First-principles data

With r2SCAN+rVV10, we obtain for the (141) surface of In2Te2S (Imm2) a surface energy of 0.5 J/m2. With DFT (PBEsol), we obtain for Sm4RhSn4 (C2/m) (remark: 4f moments left out) a net magnetic moment of 0.0 μB/atom. With r2SCANh, we obtain for LiBeAl$_3$Si$_{33}$C$_{36}$ (Cm) a formation energy of -0.3 eV/atom. Calculations on Na3CaOF3 (Pm-3m) with hybrid DFT (HSE06) yield a calculated least direct gap of 3.72 eV. With DFT (r2SCAN), we obtain for a (120)-oriented surface of In$_3$GaO$_6$ (indium gallium oxide) (Pna2$_1$) an ionization energy of 6.5 eV. Calculations on wurtzite CdTe (P63mc) with r2SCAN+rVV10 yield a mean surface energy of the equilibrium shape of 0.39 J/m² and a flatness of the equilibrium shape of 1. With hybrid DFT (HSE06), we obtain for Mg$_2$PtO$_4$ (magnesium platinum oxide) (P1) a calculated band gap of 2.8 eV. With DFT (r2SCAN), we obtain for SrNiO$_2$ (strontium nickel oxide) (Pnma) (non-spin-polarized) a volume of 15 Å³/atom. Experimentally, SrNiO2 (Cmcm) has a volume of 14.34 Å³/atom (diffraction).